HfZrTi2O8 in P2
functional: PBE
total (electronic + ionic) dielectric constant: 37.4

ordered PdSi0.5Ge0.5 in Pmc2_1, (010) face, t_film = 12.3 Å
functional: PBEsol
WF: 4.40 eV

ordered Hf0.5Zr0.5N in P-6m2
functional: PBEsol
unit cell dimension a: 3.142 Å
length of lattice vector c: 5.413 Å

alpha-SnSe in Pnma
functional: LDA
average volume per atom: 25.7 Å³/atom
measured: SnSe (Fm-3m): volume = 27.27 Å³/atom (diffraction)

TiGe2O6 in C2
functional: MACE-MPA-0 (machine-learned potential)
B0: 24 GPa

Ga2PSb in P3m1, (11-20) surface, 8.3 Å film
functional: PBEsol
calculated lowest direct band-gap energy E_dir: 1.233 eV

NbMoN2 in P-6m2
functional: AM05
mean density of states in a window of roughly ±0.4 eV centred on EF: 0.532 states/eV per atom

ilmenite TiFeO3 in R-3
functional: vdW-DF-cx
mean density of states in a window of roughly ±0.4 eV centred on EF: 0.387 states/eV per atom
spin polarisation in the vicinity of the Fermi level: -99.65 %
maximum atom-resolved spin moment: 3.567 Bohr magnetons
measured: ordered moment = 4 μB (for Fe, approximate, neutron diffraction)